GdTiO$_{3}$ (No. 62) was studied in r2SCAN+U, where its net moment equals 1.20 μB per atom. Measurements on GdTiO3 (Pnma) find a net moment of 1.2 μB/atom (by magnetometry, on a single crystal).

Within r2SCAN, from the optical spectrum, Dy3Rh7Si4 (C2/m) is found to have a plasma energy of the free electrons of 2.49 eV.

Sb3Te2 (R-3m) was studied in r2SCAN+rVV10, where its energy of formation equals 0.01 eV per atom.

Within r2SCAN+rVV10, Sc$_{3}$TlO (No. 221) is found to have a bulk modulus of 111 GPa.